Calculated properties

At the PBEsol+DMFT level, Zr2Nb2B3 (zirconium niobium boride) (C2/m, No. 12) shows a highest long-lived on-site d-electron moment in the paramagnetic (PM) phase of 0.079 Bohr magnetons, a largest instantaneous d-shell magnetic moment of 1.679 Bohr magnetons and a m*/m_band of 1.046.

At the rVV10 level, C10H12N2O8Se2 (P-1, No. 2) (at the lattice parameters of C10H12N2O8S2) shows a calculated smallest direct gap of 3.244 eV.

At the PBEsol level, La6UO12 (lanthanum uranium oxide) (R-3, No. 148) (+1.5% (0001) biaxial strain) shows a static relative permittivity of 19.1.

According to mBJ, CaHfPb2O6 (F-43m) has a strong-absorption onset (α = 10 μm⁻¹) of 4.575 eV, a reflectance R at λ = 589 nm of 13.21 %, a 589 nm refractive index of 2.142, an extinction coefficient k at 589 nm of 0.000, a 193 nm refractive index of 2.172 and an extinction coefficient k at 193 nm of 1.152.

At the r2SCAN+D3(BJ)-ATM level, C2F3N (P2_1/c, No. 14) (pressure: 1.5 GPa) shows a calculated smallest direct gap of 7.363 eV.

At the LDA level, epsilon-indium(II) selenide shows a calculated smallest direct gap of 0.253 eV. Experiment gives it a band gap of 1.31 eV (4 K, near-band-edge photoluminescence peak).

According to r2SCAN, the Sc-Pt-Li compound Sc5Pt4Li (P4/mmm, No. 123) (-1.6% (001) biaxial strain) has a cell parameter a of 3.319 Å, a cell parameter along the c axis of 16.44 Å, a ρ_calc of 9.280 g/cc, a mean NN distance of 2.832 Å, a shortest bond length from Li to its first coordination sphere of 2.991 Å and a longest Li–X distance (X = first-shell neighbor) of 3.356 Å.

At the r2SCAN level, the Co-Ag-Al compound Co4AgAl5 (P4/mmm, No. 123) shows a ΔH_f of -0.44 eV per atom.

At the r2SCAN level, Cr2Cu2S6Sb (C2/m, No. 12) (parallel spin alignment) shows a largest single-site spin moment (m_max) of 2.638 Bohr magnetons.

According to PBEsol, Ge2N2O (Cmc2_1, No. 36) (+2% [010] uniaxial strain) has a strain-induced change in total energy of 2.257 meV/atom and a uniaxial stress (tension positive) of 2.878 GPa.

According to r2SCAN, Ba2PtIrSb2 (barium platinum iridium antimonide) (P-6m2, No. 187) has a ΔH_f of -0.86 eV per atom.

At the r2SCAN level, Ga2HgS2Se2 (P1, No. 1) shows a V/N of 24.6 Å3/atom.

At the r2SCAN level, the Mo-Pt-Ga compound MoPtGa (Cmmm, No. 65) shows a longest Mo–X distance (X = first-shell neighbor) of 2.933 Å.

At the TPSS level, the Ba-Ag-Ga compound BaAg2Ga3 (P6/mmm, No. 191) shows a density of states N(E) averaged over approximately E_F ± 0.2 eV of 0.349 states/eV per atom.

According to r2SCAN+D3(BJ), orpiment (As2S3) (P21/c) (-1.2% uniaxial strain along [001]) has a direction-averaged hole mass m_h (harmonic mean) of 1.159 m₀, a strain-induced change in total energy of 0.946 meV/atom and a uniaxial stress (tension positive) of -1.063 GPa.

According to HSE06, CdZn3O4 (R-3m) (-1% biaxial strain in the (0001) plane) has a calculated E_gap of 1.93 eV. In the lab, CdZn3O4 (alloy, P63mc) shows a band gap of 2.46 eV (film, near-band-edge luminescence).

According to PBEsol, Hg4ZnSe2Te3 (R3m) has a V/N of 31.0 Å3/atom.

At the PBEsol level, the Ag-Sn compound Ag5Sn2 (P-1, No. 2) (-0.8% (010) biaxial strain) shows a density of states N(E) averaged over approximately E_F ± 0.2 eV of 0.319 states/eV per atom, a strain-induced change in total energy of 0.555 meV/atom and a mean biaxial stress (tension positive) of -0.576 GPa.

At the LDA level, SnPtSe4 (tin platinum selenide) (C2/m, No. 12) shows a calculated E_gap of 0.51 eV.

At the r2SCAN level, AgCuHgS4Sn (I-4, No. 82) shows a cell parameter a of 5.738 Å, a cell parameter along the c axis of 11.14 Å, a ρ_calc of 5.604 g/cc and a mean NN distance of 2.378 Å.

At the rVV10 level, CH7N7O4 (Pc, No. 7) (+0.75% (001) biaxial strain) shows a calculated smallest direct gap of 2.179 eV.

At the r2SCAN level, Ta7Mo (P4/mmm) (+2% biaxial strain in the (001) plane) shows a calculated E_gap of 0.00 eV.

At the PBEsol level, ordered Ti2IrSi1.5Ge0.5 (Immm, No. 71) shows a V/N of 14.6 Å3/atom.

According to SevenNet-0 (machine-learned potential), the Ce-Ir-Ga compound CeIrGa3 (I4mm, No. 107) (remark: doubtful: it relaxed to a cell whose proportions differ from the given one's by over 8%; without LO-TO splitting) has a highest phonon wavenumber at q = 0 (without LO–TO splitting) of 220 1/cm.